Compound & Symmetry & Case & Functional & Remark & Result & measured \\
\hline
MgNbO3 & Cmcm & - & r²SCAN & - & theoretical bandgap 0.0 eV & - \\
chalcopyrite silver aluminum sulfide & I4̄2d & - & HSE06 & - & V/N 21 A^3/atom & volume 20.80 Å³/atom (diffraction) \\
Ir₇Sn & Fm3̄m & - & HSE06 & - & ΔE_f 0.0 eV/atom & - \\
Co₂Fe₅NiPt₂ & P4mm & -1.2% (100) biaxial strain & PBEsol & - & cell parameter along the c axis 16.39 Å; density ρ 11.91 g/cm³; mean NN distance 2.483 Å; min. Ni–1NN distance 2.440 Å; d_max from Ni to its first coordination shell 2.714 Å; out-of-plane strain ε_⊥ for the (100) orientation 1.153 % & - \\
TiNbZn4 & F-43m & - & HSE12 & - & density of states within about 0.2 eV of the Fermi energy 0.487 states/eV per atom & - \\
L12 Tl₃U & - & - & PBEsol+U & - & density of states within about 0.4 eV of the Fermi energy 1.622 states/eV per atom; maximum local spin moment 2.549 μB & ordered moment 1.6 μB (AuCu3 type, for U, neutron diffraction or Mössbauer) \\
Co₂PdSi₃Ti₃ & Amm2 & - & MACE-MPA-0 (machine-learned potential) & - & V/N 14 A^3/atom & - \\
Co₄FeMnPt₆ & Pmm2 & - & vdW-DF2 & doubtful: it includes the strain energy of another functional's geometry & ΔE_f 0.0 eV/atom & - \\
Hf₃N₄Y & P6₃/mmc & - & r²SCAN & - & theoretical bandgap 0.0 eV & - \\
C8H5NiS5 & P21 & at 6 GPa & rVV10 & - & maximum local spin moment 0.349 μB & - \\
AgPO3 & R-3 & - & r²SCAN & - & density ρ 5.894 g/cm³; mean NN distance 1.834 Å; unit-cell parameter a 4.570 Å; cell parameter along the c axis 17.46 Å; mean bond length between the P site and its 3 nearest neighbours 1.704 Å & - \\
ordered Ir₂Mg₀.₅Zn₀.₅Ti & I4/mmm & - & PBEsol & - & density of states within about 0.2 eV of the Fermi energy 0.131 states/eV per atom & - \\
Bi₂Ca₄O₂Pb & Pmm2 & - & LAK & - & hole eff. mass (directional harmonic avg.) 0.176 m₀ & - \\
Al₄NSb₃ & Amm2 & pressure: 4 GPa & LDA & - & V/N 20 A^3/atom & - \\
niobium tetrafluoride & I4/mmm & +1% (001) biaxial strain & HSE06+D3(BJ) & - & density of states within about 0.2 eV of the Fermi energy 0.270 states/eV per atom; E(ε) − E(0) 2.783 meV per atom; mean in-plane stress σ_∥ (positive = tensile) 3.209 GPa & - \\
I₂SSr₂ & R3̄m & - & r2SCAN+D3(BJ) & - & hole eff. mass (directional harmonic avg.) 0.710 m₀; G_VRH 10.88 GPa; polycrystalline Young's modulus (Hill) 27.35 GPa; elastic stiffness constant C11 45.75 GPa; elastic stiffness constant C12 11.83 GPa & - \\